Mn3V2O8 (Cmce): theory against experiment

Volume. Calculations give 11.75 Å³/atom with r²SCAN+U+rVV10, 11.9 Å³/atom with r²SCAN+U, 11.64 Å³/atom with r²SCAN and 12.5 Å³/atom with PBE+U. Experiment gives 11.99 Å³/atom (diffraction) and 11.96 Å³/atom (153 K, diffraction).

Bulk modulus. Calculations give 113 GPa with r²SCAN+U, 115 GPa with r²SCAN+U+rVV10 and 113 GPa with r²SCAN. In the lab it is 106 GPa (high-pressure X-ray diffraction to 12 GPa) and 116 GPa (high-pressure XRD to 12 GPa).